First-principles data

SnSeTe(11-20) surface (P3m1), film 6.2 angstroms in thickness by r2SCAN → WF 5.04 eV
CuGaSSe(010) surface (Cc), film 3.9 angstroms in thickness by LDA (remark: doubtful: it includes the strain energy of another functional's geometry) → surface energy 0.50 J/m²
r-BN (R3m), sheet, 4 layers by r²SCAN+rVV10 → computed Eg 4.62 eV [experiment: BN (R3m): optical gap 6.15 eV (film, 1 layer, 4 K, deep-UV reflectance contrast)]
ordered MoSe0.75Te1.25 (Pm), In-for-Mo substitution (InMo) (site 4 of 4), 12.5% In substitution by PBE+D3(BJ) → mean density of states in a window of roughly ±0.4 eV centred on EF 0.403 states/eV per atom